First-principles data

formula & symmetry & theory & volume [Å³/atom] & measured \\
\hline
Tl2Hg3Te4 & C2/c & HSE & 34 & volume = 31.42 Å³/atom (293 K, diffraction) \\